DFT-r2SCAN gives AgNaAl2Te4 [I-4] a volume of 32 Å³/atom.
DFT-PBEsol predicts that Cu3Se2 [R32] (+2.4% biaxial strain in the (0001) plane) has a volume of 17 Å³/atom. Experiment gives unstrained Cu3Se2 (P-421m) a volume of 17.56 Å³/atom (diffraction).
DFT (LDA) gives CeNi<sub>2</sub>Al<sub>3</sub> [P6/mmm, no. 191] a volume of 15 Å³/atom.
DFT-PBEsol gives HfCo<sub>3</sub>B<sub>2</sub> [P6/mmm, no. 191] a volume of 10 Å³/atom. When it is measured, the volume is 10.27 Å³/atom (diffraction).
rVV10 predicts that C<sub>7</sub>H<sub>6</sub>ClNO<sub>4</sub>S [P-1, no. 2] has a volume of 11 Å³/atom. Experimentally, C7H6ClNO4S (P-1) has a volume of 11.39 Å³/atom (298 K, diffraction).
DFT-r2SCAN gives CsHg2P [I41/amd] a volume of 46 Å³/atom.
DFT (LDA) predicts that Tl2LiMnH6 [P-3m1] (at 4 GPa) has a volume of 10 Å³/atom.
HSE06+D3(BJ) predicts that MoHfSe4 [Cm] has a volume of 21 Å³/atom.